Computed values

- Cu2HfP2 in P-3m1, at 4 GPa: HSE06 cell volume per atom 15 Å³ per atom
- HP1-silicon(IV) sulfide: HSE06+D3 cell volume per atom 24 Å³ per atom [measured: SiS2 (I-42d): volume 21.34 Å³/atom (diffraction)]
- titanium monosulphide in P-6m2: MACE-MPA-0 (machine-learned potential) cell volume per atom 15 Å³ per atom [measured: TiS (R-3m): volume 14.86 Å³/atom (diffraction)]
- ordered Hg0.25Zn0.75Se in P3m1: LDA cell volume per atom 23 Å³ per atom
- YAlN2 in P3m1, -1% biaxial strain parallel to (10-10): r2SCAN cell volume per atom 14 Å³ per atom
- SrLaZr2O6 in I-42m: r²SCAN+rVV10 cell volume per atom 14 Å³ per atom
- LaRu2SiAs in I4mm: r²SCAN+SOC cell volume per atom 18 Å³ per atom
- Ba5Au2O8 in I4/mmm: SG4 cell volume per atom 17 Å³ per atom